DFT results

Within DFT-PBEsol, Sr₂Pd₃ (#71) is found to have an average volume per atom of 23 Å3/atom.

Mg₂CdZn₃S₆ (#156) was studied in DFT-PBEsol, where its elastic Debye temperature θ_D equals 304.8 K.

Rb₂ZnSiTe₄ (#121) was studied in OFR2, where its theoretical E_g (direct) equals 1.370 eV.

K₃AgO₂ (#72) was studied in DFT-r2SCAN, where its CBM effective mass equals 0.74 m_e.

Ta3W5 (P4/mmm) was studied in DFT-r2SCAN, where its enthalpy of formation equals -0.1 eV/atom.

SrPd (R-3m) was studied in PET-MAD-S 1.6 (machine-learned potential), where its wavenumber of the lowest-lying optical phonon at the Brillouin zone centre (negative if imaginary) equals 68.24 cm-1.

Cd7S5Se2 (R3m) was studied in DFT-r2SCAN (remark: doubtful), where its c-axis phonon thermal conductivity κ_ph at room temperature equals 6.144 W/mK.

Cs₂Hg₃Zr₂S₈ (#2) was studied in HSE12s, where its theoretical band gap equals 3.1 eV.

Within DFT-r2SCAN, RuPt4 (R-3m) (remark: without LO-TO splitting) is found to have a highest phonon wavenumber at q = 0 (without LO–TO splitting) of 217 cm-1.

MnReRh₄Al₆ (#139) was studied in PET-OMat-S (machine-learned potential), where its v_t (polycrystal) equals 3.374 km s⁻¹ and its elastic Debye temperature θ_D equals 468.0 K.

RuNO₂F₆ (#65) (at p = 6 GPa) was studied in r2SCAN+rVV10, where its total magnetic moment per atom equals 0.3 Bohr magnetons per atom.

Within DFT-r2SCAN, Sr2MnZnO2Se2 (Cm) is found to have an enthalpy of formation of -2.1 eV/atom.

Within HSE06+D3(BJ), In₄SeS₃ (#8) (under biaxial strain of +1% in the (100) plane) (remark: without LO-TO splitting) is found to have a highest phonon wavenumber at q = 0 (without LO–TO splitting) of 316 cm-1.

KLiBe₂As₂ (#164) was studied in DFT-PBEsol, where its K_0 equals 37 GPa.

Within DFT (LDA), SiGe (#194) (remark: doubtful: it includes the strain energy of another functional's geometry) is found to have an E − E_ZB of 276.1 meV/atom.

As measured, TiO2 (P42/mnm) has a formation enthalpy of -218 kcal/mol (rutile, 298 K). rutile titania (#136) was studied in DFT (LDA), where its enthalpy of formation equals -3.4 eV/atom.

ScIrCu₆ (#225) was studied in DFT-PBEsol, where its ν_H equals 0.379.

Within r2SCAN+D3(BJ), CdY₂O₄ (#63) (remark: doubtful) is found to have a harmonic mean of the directional hole effective masses of 1.598 m_e.

HgPbTe₂ (#115) was studied in DFT-r2SCAN, where its average volume per atom equals 42 Å3/atom.

Within DFT-r2SCAN, Ti6ZnGa (Pm-3) is found to have a mean density of states in a window of roughly ±0.2 eV centred on E_F of 0.746 states/eV per atom.

Measurements on unstrained HgSe (F-43m) find a volume of 27.98 Å³/atom (diffraction). zinc-blende HgSe (F-43m) (-2% biaxial strain in the (111) plane) was studied in DFT-HSE06, where its average volume per atom equals 29 Å3/atom.

BeHgMg2Te4 (R3m) was studied in MACE-MPA-0 (machine-learned potential), where its wavenumber of the lowest-lying optical phonon at the Brillouin zone centre (negative if imaginary) equals 22.81 cm-1.

AgCd2GaS4 (I-42m) was studied in PET-OMat-S (machine-learned potential) (remark: without LO-TO splitting), where its highest phonon wavenumber at q = 0 (without LO–TO splitting) equals 315 cm-1.

NbVN₂ (#174) was studied in PET-MAD-S 1.6 (machine-learned potential), where its arithmetic mean of the Voigt and Reuss shear moduli equals 222.6 GPa, its E_VRH equals 525.5 GPa, its C11 equals 557.4 GPa, its C12 equals 140.3 GPa, its C13 equals 84.40 GPa and its C33 equals 745.1 GPa.

Within PET-OMat-S (machine-learned potential), Sc₃Ti₃W₂Zn₄ (#139) is found to have an arithmetic mean of the Voigt and Reuss shear moduli of 35.27 GPa, an E_VRH of 94.26 GPa, a maximum zone-centre phonon frequency ω_max of the modelled cell of 249.1 cm-1, a ν_H of 0.336, a longitudinal sound velocity v_l (polycrystalline) of 4.448 km s⁻¹ and a v_t (polycrystal) of 2.209 km s⁻¹.

Nb4Ni (C2/m) (on the lattice of Nb4Pd) was studied in DFT (LDA), where its mean density of states in a window of roughly ±0.2 eV centred on E_F equals 1.040 states/eV per atom.

KBaAs (#216) was studied in DFT-r2SCAN, where its unit-cell edge length a equals 7.804 Å, its density equals 3.512 g/cm^3, its nearest-neighbor distance averaged over all atoms equals 3.379 Å and its average distance between As and its 8 nearest neighbours equals 3.379 Å.

Within DFT-r2SCAN, Nb₆NiPt (#200) (remark: without LO-TO splitting) is found to have a highest phonon wavenumber at q = 0 (without LO–TO splitting) of 271 cm-1.

Within DFT-r2SCAN, W₅Fe (#123) is found to have a mean density of states in a window of roughly ±0.2 eV centred on E_F of 0.467 states/eV per atom, a DOS spin polarization near E_F of 1.45 % and a maximum local spin moment of 2.550 μ_B.

Within MACE-MPA-0 (machine-learned potential), TiMo₂V (#216) (remark: without LO-TO splitting) is found to have a highest phonon wavenumber at q = 0 (without LO–TO splitting) of 266 cm-1.

NiZnGa (#74) was studied in DFT-PBEsol, where its enthalpy of formation equals -0.3 eV/atom.

Within DFT-r2SCAN, GaAl₅Sb₆ (#21) is found to have a theoretical band gap of 1.3 eV.